Calculated properties

Formula, Symmetry, System, Method, Remark, Result, observed
Co2MnSi, #225, on the lattice of MnRh2Si, LDA, -, net magnetic moment μ 1.25 Bohr magnetons per atom, "unstrained Co2MnSi (L2_1 full Heusler, Fm-3m): saturation moment per atom 1.268 μB (4 K, neutron diffraction)"
ZnMg4S5, #166, -, PET-MAD-S 1.6 (machine-learned potential), -, single-crystal elastic constant C44 45.36 GPa; Poisson's ratio (Voigt–Reuss–Hill average) 0.257; aggregate compressional wave velocity V_P 6.942 km s⁻¹; polycrystalline transverse sound velocity 3.968 km s⁻¹; θ_D from elastic constants 506.7 K, -
RuNiSmGe2, #119, -, PBEsol, -, N(E) within ~0.2 eV of E_F 2.022 states/eV per atom; electron spin polarization in an energy window around E_F 78.44 %; largest single-site spin moment (m_max) 5.558 μB, -
Zr3Pt2NiSi3, Imm2, -, PET-OMat-S (machine-learned potential), without LO-TO splitting, highest Γ-point phonon frequency 329 cm^-1, -
VHfZr4N6, #12, -, r2SCAN, -, E_f -1.51 eV/atom, -
A15 AuV3, -, -0.75% biaxial strain in the (111) plane, r2SCAN, -, calculated band gap 0.00 eV, "unstrained AuV3 (A15, Pm-3n): band gap 0 eV (a metal, no gap)"
CAl4Br6O, #160, on the lattice of CAl4Cl6O, HSEsol, -, calculated band gap 2.80 eV, -
InCo2MnN, #123, +0.8% uniaxial strain along [001], r2SCAN, doubtful, elastic strain energy 0.747 meV atom⁻¹; σ_uniaxial (tensile > 0) 2.537 GPa, -
Mg2HgTe3, #44, -, AM05, -, incompressibility 37 GPa, -
Gd2SbO2, #139, -, PBEsol, -, D_calc 7.928 g/cm³; mean NN distance 2.487 Å; unit-cell edge length a 3.844 Å; c lattice constant 13.28 Å; average distance from the Gd site to its 4 nearest neighbors 2.240 Å, "a = 3.89 Å (single crystal, 293 K, single-crystal X-ray diffraction)"
VZnHgGa, I4/mmm, -, r²SCAN+rVV10, -, N(E) within ~0.4 eV of E_F 0.436 states/eV per atom, -
Zr2HfS5Te, #1, +1% biaxial strain in the (001) plane, HSE06+D3, -, unit-cell edge length a 6.465 Å; cell parameter along the b axis 6.467 Å; c lattice constant 7.318 Å; D_calc 4.725 g/cm³; mean NN distance 2.583 Å; smallest first-neighbour distance of hafnium 2.533 Å, -
Ni4PtRh5, #156, -3.6% uniaxial strain along [0001], PBEsol, doubtful, unit-cell edge length a 2.675 Å; c lattice constant 20.19 Å; D_calc 12.53 g/cm³; mean NN distance 2.481 Å; smallest first-neighbour distance of platinum 2.675 Å; maximum first-shell Pt–neighbour separation r_max 2.724 Å, -
In2Li3, #166, -0.5% biaxial strain in the (0001) plane, PET-OMat-S (machine-learned potential), -, elastic strain energy 0.259 meV atom⁻¹; mean biaxial stress (tension positive) -0.452 GPa, -
NbCoSi, R-3m, -, HSE06, -, E_f -0.03 eV/atom, -
NbAlO4, #13, -, PBEsol, -, θ_D from elastic constants 657.1 K, -
In2S2Se, #166, -, CAM-B3LYP, -, calculated smallest direct gap 3.883 eV, -
Sc4GeTe3, #221, +2% biaxial strain in the (001) plane, PBEsol, -, N(E) within ~0.2 eV of E_F 0.464 states/eV per atom; elastic strain energy 9.774 meV atom⁻¹; mean biaxial stress (tension positive) 3.415 GPa, -
Pb7Gd3, #65, -, r2SCAN, -, volume 28.8 Å³/atom, -
MoSc2O6, #121, -, WC, -, electron effective mass 2.46 mₑ, -
CdBr2, -, sheet, r2SCAN, -, unit-cell edge length a 4.011 Å; mean NN distance 2.797 Å; separation of the outermost nuclei along the surface normal 3.136 Å; smallest first-neighbour distance of cadmium 2.797 Å; maximum first-shell Cd–neighbour separation r_max 2.797 Å, -
C7H7NO2Se4, #14, on the lattice of C7H7NO2S4, r²SCAN+D3(BJ), -, electron effective mass 2.10 mₑ, -
Rb2CdGeSe4, I-4, I-4 order with 100% unlike pairs, SevenNet-0+D3(BJ) (machine-learned potential), -, volume 31.0 Å³/atom, -
InAl, #51, -, PET-OMAD-S (machine-learned potential), -, volume 21.2 Å³/atom, -